Computed values

As4S3Te3 (P2/m) | PBE+D3(BJ) | polycrystalline shear modulus in the Voigt-Reuss-Hill approximation: 27.33 GPa | Young's modulus (Voigt–Reuss–Hill average): 67.46 GPa
YAl5N6 (P3m1), +3% biaxial strain in the (11-20) plane | LDA (remark: doubtful) | effective mass of electrons: 1.11 mₑ
cubic perovskite AlO3Y (Pm-3m) | HSE06@PBE | computed band gap: 4.72 eV
Co2Fe3Mn (P4/mmm) | PBE | net spin moment: 2.00 μB per atom
B2C3Hf2Ti3 (Cm), under biaxial strain of +0.5% in the (010) plane | LDA | computed band gap: 0.00 eV
CdFeO2 (P4/mmm) | PW91+U | electronic DOS in a window of about ±0.2 eV centered on the Fermi energy: 0.071 states/eV per atom | spin polarisation near the Fermi level: 63.01 % | largest on-site spin moment: 3.703 μB
Lu2MnO6Sr2 (Cmce) | PBE+U | net spin moment: 0.41 μB per atom
wurtzite CGe (P63mc), input structure: wurtzite (B4) | GW (G0W0@PBE) | computed lowest direct bandgap: 3.873 eV
ScSb3Se3Te3 (Cm) | LDA (remark: doubtful) | harmonic mean of the directional hole effective masses: 0.255 mₑ
LaNi2Zn (P63/mmc), +1.2% biaxial strain in the (0001) plane | MACE-MPA-0 (machine-learned potential) | energy difference ΔE with respect to the unstrained lattice: 2.187 meV/atom | average in-plane stress (tensile positive): 1.721 GPa
ClCsFRb (P4mm), uniaxial [110] strain of +1.5%, laterally clamped | vdW-DF-cx | energy difference ΔE with respect to the unstrained lattice: 0.983 meV/atom | uniaxial tensile stress (negative in compression): 0.590 GPa
hexagonal BN, under biaxial strain of +2% in the (0001) plane, other dimensions fixed | non-SCC DFTB+LJ (tight binding) | computed band gap: 3.34 eV [measured: unstrained BN (hexagonal, P63/mmc): band gap = 6.4 eV (approximate)]
L12 TiPt3 (Pm-3m) | r2SCAN (remark: doubtful) | electronic DOS in a window of about ±0.2 eV centered on the Fermi energy: 0.334 states/eV per atom
O5Ta2 (I4/mmm), under an applied pressure of 6 GPa | SevenNet-l3i5 (machine-learned potential) | cell volume per atom: 18.5 Å^3/atom [measured: O5Ta2 (Pmmm) at ambient pressure: volume = 12.73 Å³/atom (diffraction)]
CV2 (P-3m1) | r2SCAN | electronic DOS in a window of about ±0.2 eV centered on the Fermi energy: 0.402 states/eV per atom | mean Fermi speed: 2.334 10⁵ m/s
Ge2S3Sc2Se2 (P3m1), under biaxial strain of +1% in the (0001) plane, other dimensions fixed | PBEsol (remark: doubtful: it includes the strain energy of another functional's geometry) | energy difference ΔE with respect to the unstrained lattice: 10.97 meV/atom